Calculated properties

CsOsO4 (I41/a) by r2SCAN -> volumetric mass density 4.96 g/cc, E_hull (compound itself excluded from the hull) -16 meV atom⁻¹, atomization energy per atom 4.76 eV/atom
delta-aluminium oxide hydroxide (Pmn21) by HSE06 -> calculated energy band gap 7.86 eV
orthorhombic Li7MgN3 (Amm2) by r2SCAN -> cell volume per atom 12.0 Å³/atom
LiBaInAs2 (I-4m2) by HSEsol -> cell volume per atom 24.3 Å³/atom
trigonal lead hydroxide iodide (Pb(OH)I) (P3m1) by HSE06 -> calculated energy band gap 3.53 eV
monoclinic La2NiCoO6 (P21/c) by r2SCAN+U -> volumetric mass density 7.11 g/cc, E_hull (compound itself excluded from the hull) -15 meV atom⁻¹
orthorhombic MgSc2O4 (Cmc21) by PBE -> cell volume per atom 10.8 Å³/atom
CrTiBr6 (P-31c) by r2SCAN+rVV10 -> spin polarisation of the current along its most favourable direction 0.0 %, maximum altermagnetic spin splitting 0.00 eV, average altermagnetic (AM) splitting of opposite-spin bands 0.000 eV
cubic cesium hexaiodotellurate(IV) (Cs2TeI6) (Fm-3m) by HSE06 under pressure (with r2SCAN+rVV10's cells and pressures) -> HSE06 bandgap deformation potential dE_g/dlnV 2.69 eV, volume deformation potential aV of the smallest direct HSE06 gap 1.51 eV
monoclinic Li4FeCr3O8 (C2/m) by r2SCAN+U -> highest magnetic moment on any atom 3.97 Bohr magnetons, magnetization 0.17 T, energy gain of the FM state over the most stable alternative spin configuration -45 meV per magnetic atom
monoclinic iron titanium trioxide (FeTiO3) (Cc) by r2SCAN+U -> volumetric mass density 4.78 g/cc [experiment: FeTiO3 (ilmenite, R-3): density 4.7 g/cm³ (from specific gravity)]
HfTaSe (P4/nmm) by r2SCAN -> cell volume per atom 20.6 Å³/atom
orthorhombic zinc metaphosphate (ZnP2O6) (Aea2) by DD-r2SCANH with spin-orbit coupling -> calculated energy band gap 10.53 eV
MnWO4 (I41md) by r2SCAN+U -> ΔHf -2.16 eV/atom [experiment: MnWO4 (monoclinic, P2/c): formation enthalpy -1305 kJ/mol (298 K)]
LiZr2RuS6 (R-3) by r2SCAN+rVV10 -> volumetric mass density 4.06 g/cc, E_hull (compound itself excluded from the hull) 118 meV atom⁻¹, atomization energy per atom 5.25 eV/atom, electronic density of states at the Fermi level N(EF) 0.36 per eV per atom
thortveitite-type Mn2P2O7 (C2/m) by r2SCAN+U+rVV10 -> volumetric mass density 3.75 g/cc [experiment: density 3.71 g/cm³ (monoclinic, 298 K)]
Mn2Fe2N (P4/mmm) by r2SCAN -> magnetic moment 2.47 μB/atom
trigonal CsAu3S2 (P-3m1) by r2SCAN+rVV10 -> bulk modulus 18 GPa
Gd3Ni2 (Pnma) by PBE -> ΔHf -0.24 eV/atom
monoclinic Zr5TiO2 (C2) by r2SCAN -> ΔHf -1.49 eV/atom
orthorhombic HgB2O3F2 (Cmc21) by r2SCAN+rVV10 -> cell volume per atom 10.2 Å³/atom
triclinic Fe5Ti3O12 (P1) by r2SCAN+U -> highest magnetic moment on any atom 3.92 Bohr magnetons, magnetization 0.67 T, energy gain of the FM state over the most stable alternative spin configuration -68.2 meV per magnetic atom
cubic Tl2NiPdCl6 (Fm-3m) by r2SCAN+rVV10 -> highest magnetic moment on any atom 1.35 Bohr magnetons, magnetization 0.00 T
monoclinic BaCrF4 (C2/m) by r2SCAN+U -> volumetric mass density 4.18 g/cc
monoclinic Sr2MnTeO6 (C2/m) by r2SCAN+U -> cell volume per atom 13.0 Å³/atom
hexagonal NaZnN (P63mc) by r2SCAN -> calculated energy band gap 0.00 eV
NaClF2 (P3121) by HSE06 -> calculated direct gap Eg^dir 4.51 eV
trigonal Hf3Mn2Ir (P-3m1), element: H by r2SCAN -> average binding energy Eb of H in the voids of the host lattice 0.29 eV/atom, ΔV/V0 on H insertion -1.8 %, hydrogen uptake in atoms per formula unit 3, energy above the convex hull of competing phases when fully loaded with hydrogen 159 meV atom⁻¹, absolute value of the volume change per inserted hydrogen atom 0.6 Å^3
ReB2-type WB2 (P63/mmc) by PBE -> cell volume per atom 9.6 Å³/atom [experiment: WB2 (P6/mmm): volume 8.03 Å³/atom (diffraction)]
cubic Eu6Sn2NF (Fm-3m) by r2SCAN -> calculated energy band gap 0.00 eV
Ba3CoS5 (I4/mcm) by r2SCAN -> volumetric mass density 4.33 g/cc, E_hull (compound itself excluded from the hull) 87 meV atom⁻¹, atomization energy per atom 4.53 eV/atom
monoclinic TaXeF7 (P21) by r2SCAN+D4 -> volumetric mass density 4.28 g/cc